compound  space group  case  method  remark  result  expt.
Mo3NbCN3  #156  -  AM05  -  DOS near EF (about ±0.2 eV) 0.342 states/eV per atom  -
Bi4O3Te3  #160  -  rev-vdW-DF2  -  CBM effective mass 0.19 mₑ  -
rutile-type iridium oxide  -  shear strain of +2.25% between the [110] and [001] directions  v2-sregTM  -  theoretical energy gap 0.00 eV  unstrained IrO2 (rutile, P42/mnm): band gap = 0 eV (metallic, no gap)
InK3H2F4  #12  -  vdW-DF-C09  doubtful: it includes the strain energy of another functional's geometry  formation energy -2.10 eV atom⁻¹  -
Sr2PdAg  Fm-3m  -  DFT-r2SCAN  -  formation energy -0.40 eV atom⁻¹  -
SnHf2S2Se4  #156  at a pressure of 1 GPa  GLLB-SC  -  hole conductivity effective mass (directional harmonic mean) 0.312 mₑ  -
ZnRu3Hf4  #123  -  DFT-PBEsol  -  minimum optical phonon frequency ω_min at the Γ point (imaginary modes negative) 59.39 cm⁻¹  -
C12H8AgN5O3  #5  at a pressure of 1.5 GPa  rVV10  -  V/N 10.0 Å³/atom  C12H8AgN5O3 (C2) at ambient pressure: volume = 11.46 Å³/atom (293 K, diffraction)
Be2KBO3F2  #167  -  DFT-PBEsol  -  V/N 11.8 Å³/atom  volume = 11.75 Å³/atom (291 K, diffraction)
Sn3Ag2Sr  #191  -  TPSS  -  formation energy -0.26 eV atom⁻¹  -
NiPt2Fe  #123  shear strain of +4.5% between the [110] and [001] directions  r2SCAN+SOC  -  DOS near EF (about ±0.2 eV) 0.595 states/eV per atom; largest local spin magnetic moment μ_spin 3.428 Bohr magnetons; maximum on-site orbital magnetic moment (absolute value) 0.084 Bohr magnetons  -
Fe5Ge2  #72  -1% isotropic strain within the (001) plane  SevenNet-0 (machine-learned potential)  -  V/N 12.6 Å³/atom  -
CdZn7Ba2  #115  uniaxial [110] strain of +1%  DFT-r2SCAN  -  ⟨ε⊥⟩ -0.509 %  -
CsLiIrCl6  P312  -  DFT-PBEsol  -  DOS near EF (about ±0.2 eV) 0.764 states/eV per atom; spin polarization near the Fermi level -73.76 %; largest local spin magnetic moment μ_spin 0.553 Bohr magnetons  -
Zr3TaSn2  P-3m1  -  RPA@r2SCAN  -  formation energy -0.40 eV atom⁻¹  -
Cu2ScYTe4  #10  -  DFT-r2SCAN  -  V/N 27.4 Å³/atom  -
MnCuSrGe2  #22  ordered variant in F222  DFT-HSE06  not the ground state  DOS near EF (about ±0.4 eV) 0.213 states/eV per atom; spin polarization near the Fermi level 30.33 %; largest local spin magnetic moment μ_spin 3.967 Bohr magnetons  -
ZnCdMg2O4  #156  -1.2% isotropic strain within the (0001) plane  DFT-r2SCAN  without LO-TO splitting  maximum zone-center phonon frequency (no LO-TO splitting) 641 cm⁻¹  -
C10H7N3  #2  -  r2SCAN+D3(BJ)  -  V/N 10.1 Å³/atom  volume = 10.36 Å³/atom (114 K, diffraction)
VNbB6  #8  -  DFT-PBEsol  -  DOS near EF (about ±0.2 eV) 0.143 states/eV per atom; modulus of rigidity (Hill average) 236.2 GPa; isotropic Young's modulus in the Voigt–Reuss–Hill (VRH) scheme 549.3 GPa; Poisson's ratio (Voigt–Reuss–Hill average) 0.163; polycrystalline longitudinal sound velocity 10.60 km/s; S-wave velocity of the polycrystalline material 6.725 km/s  -
CaRbSbCl6  #149  -  DFT-HSE06  -  D_calc 2.445 g/cm^3; mean NN distance 2.747 Å; lattice constant a 7.085 Å; unit-cell parameter c 7.187 Å; average distance from the Cl site to its 2 nearest neighbors 2.705 Å  -
Mn3Nb2V  #139  -  DFT-r2SCAN  -  V/N 13.4 Å³/atom  -
Xe  Im-3m  -  rVV10  -  CBM effective mass 0.36 mₑ  -
tristrontium tungstate  #12  +2% (010) biaxial strain, out-of-plane dimension fixed  r2SCAN0  -  theoretical Eg^dir 5.590 eV  -
TcK2FCl5  #107  -  DFT-PBEsol  -  formation energy -1.48 eV atom⁻¹  -
CuZr2Hf  #123  -  DFT-HSE06  -  theoretical energy gap 0.00 eV  -
TiHfCa3O7  #107  at a pressure of 12 GPa  DFT-r2SCAN  -  volumetric strain -6.430 %  -
Ru2As3P  #6  -  DFT-HSE06  doubtful: it includes the strain energy of another functional's geometry  formation energy -0.65 eV atom⁻¹  -
Cd5HgS3Te3  Cm  -  DFT-HSE06  -  theoretical energy gap 1.11 eV  -
rock salt strontium sulfide  #225  -  DFT-PBEsol  -  hole conductivity effective mass (directional harmonic mean) 0.506 mₑ  -
Ag2In3Bi  Fmm2  -  PET-OMat-S (machine-learned potential)  -  minimum optical phonon frequency ω_min at the Γ point (imaginary modes negative) 30.17 cm⁻¹  -
PdNiY2As2  #26  uniaxial [010] strain of -0.8%  DFT-PBEsol  -  DOS near EF (about ±0.4 eV) 0.389 states/eV per atom; strain energy per atom 0.520 meV/atom; uniaxial stress (tension positive) -0.946 GPa  -